{"compound": "wurtzite MgO", "space_group": "P63mc", "system": "(10-10) surface, 5.7 Å thick film", "method": "DFT (PBE)", "theoretical band gap [eV]": 2.90, "observed": "bulk MgO (rock salt, Fm-3m): band gap = 7.83 eV"}
{"compound": "monoclinic InP3O9", "space_group": "Cc", "method": "HSE06@PBE", "theoretical band gap [eV]": 6.27, "observed": "InP3O9 (phase not stated): band gap = 5.6 eV"}
{"compound": "rhombohedral Pb5S3SeTe", "space_group": "R3m", "method": "HSEsol", "theoretical band gap [eV]": 0.66}
{"compound": "beta-tin-type InSb", "space_group": "I-4m2", "system": "(100) surface, 5.8 Å film", "method": "PW91", "theoretical band gap [eV]": 0.00, "observed": "bulk InSb (sphalerite, F-43m): band gap = 0.18 eV (at Γ)"}
{"compound": "cubic Al3InP4", "space_group": "P-43m", "method": "HSE06@PBE", "theoretical band gap [eV]": 2.44}
{"compound": "Cd3ZnS2Se2", "space_group": "Cm", "system": "(010) surface, 10.4 Å film", "method": "HSE06@PBE", "theoretical band gap [eV]": 2.27}
{"compound": "wurtzite HgTe", "system": "(10-10) surface, 8.0 Å thick film", "method": "revPBE", "theoretical band gap [eV]": 0.73, "observed": "bulk HgTe (F-43m): band gap = 0 eV (a semimetal, at an unstated temperature)"}
{"compound": "ferroelectric LiNbO3", "space_group": "R3c", "method": "RPBE", "theoretical band gap [eV]": 3.61, "observed": "band gap = 4.0 eV (approximate)"}
{"compound": "ZrO2", "system": "(100) film, about 9 Å thick", "method": "HSE06 hybrid DFT", "theoretical band gap [eV]": 4.30}
{"compound": "Ag2ClBr", "space_group": "R-3m", "system": "(11-20) surface, 5.9 Å film", "method": "PBE+D3(BJ)", "theoretical band gap [eV]": 0.90}
{"compound": "CuAlTe2", "space_group": "I-42d", "method": "HSE06 hybrid DFT", "theoretical band gap [eV]": 1.95, "observed": "band gap = 2.06 eV (approximate)"}
{"compound": "CoNiAl", "space_group": "P3m1", "system": "(11-20) surface, 6.5 Å film", "method": "DFT (PBE)", "theoretical band gap [eV]": 0.00}
{"compound": "rock-salt ScSe", "system": "(001) surface, 16.2 Å thick film", "method": "r2SCAN meta-GGA", "theoretical band gap [eV]": 0.00}
{"compound": "TiSnSe4", "space_group": "Imma", "method": "DFT (PBEsol)", "theoretical band gap [eV]": 0.00}
{"compound": "Cd5HgSe3Te3", "space_group": "Cm", "system": "(010) surface, 6.7 Å film", "method": "DFT (PBEsol)", "theoretical band gap [eV]": 1.23}
{"compound": "In2AlGaO6", "space_group": "R3", "method": "r2SCAN meta-GGA", "theoretical band gap [eV]": 2.74}
{"compound": "rhombohedral GeSe", "space_group": "R3m", "system": "(11-20) surface, 3.9 Å film", "method": "HSE06@PBE", "theoretical band gap [eV]": 1.49, "observed": "bulk GeSe (Pnma): band gap = 1.2 eV (optical)"}
{"compound": "cubic Ta", "space_group": "Im-3m", "system": "(001) surface, 21.3 Å thick film", "method": "AM05", "theoretical band gap [eV]": 0.00, "observed": "bulk Ta (Im-3m): band gap = 0 eV (a metal, no gap)"}
{"compound": "hexagonal CoAg", "space_group": "P-6m2", "system": "(11-20) surface, 6.8 Å thick film", "method": "RPBE", "theoretical band gap [eV]": 0.00}
{"compound": "In2Ga2TeSe3", "system": "free-standing 2D crystal", "method": "r2SCAN meta-GGA", "theoretical band gap [eV]": 1.79}
{"compound": "PtS2", "system": "free-standing 2D crystal", "method": "HSE06 hybrid DFT", "theoretical band gap [eV]": 2.64}
{"compound": "HfSeS", "system": "sheet", "method": "optB88-vdW", "theoretical band gap [eV]": 0.71}
{"compound": "zinc-blende SiGe", "space_group": "F-43m", "system": "(110) surface, 3.9 Å film, hydrogen-capped", "method": "PBE0@PBE", "theoretical band gap [eV]": 3.54, "observed": "Si0.5Ge0.5 (alloy, amorphous): optical gap = 1.45 eV (film, hydrogenated a-Si,Ge:H, about 50 at.% Ge, glow discharge, Tauc plot)"}
{"compound": "rhombohedral MgZnGe2O6", "space_group": "R3", "method": "HSE06@PBE", "theoretical band gap [eV]": 4.87}
{"compound": "CuO", "system": "thin (101)-oriented layer, around 8 Å in thickness", "method": "HSE06 hybrid DFT", "theoretical band gap [eV]": 0.00}
{"compound": "HgMg3S3Se", "space_group": "P3m1", "method": "HSE03", "theoretical band gap [eV]": 1.97}
{"compound": "LaSO", "space_group": "Cmce", "system": "(110) surface, 5.4 Å film", "method": "BLYP+D3(BJ)", "theoretical band gap [eV]": 2.24, "observed": "LaSO (Cmce): optical gap = 2.56 eV (the onset of absorption within the sulphur pairs, at an unstated temperature, by diffuse reflectance, on a powder)"}
{"compound": "orthorhombic In2GaP2As", "space_group": "Imm2", "method": "HSE06+D3(BJ)", "theoretical band gap [eV]": 0.96}
{"compound": "GaAl3O6", "space_group": "R-3", "method": "DFT (PBE)", "theoretical band gap [eV]": 4.77, "observed": "GaAl3O6 (alloy, R-3c): band gap = 7.88 eV (film, XPS energy-loss onset)"}
{"compound": "tetragonal Ti3NbN4", "space_group": "P4/mmm", "system": "(110) surface, 8.6 Å thick film", "method": "DFT (PBE)", "theoretical band gap [eV]": 0.00}
{"compound": "alpha-SnS", "method": "HSE06 hybrid DFT", "theoretical band gap [eV]": 1.51, "observed": "band gap = 1.06 eV (single crystal, XPS and inverse photoemission)"}
{"compound": "monoclinic W2MoS5Se", "space_group": "Cm", "system": "free-standing 2D crystal, 2L", "method": "HSE06@PBE", "theoretical band gap [eV]": 1.82}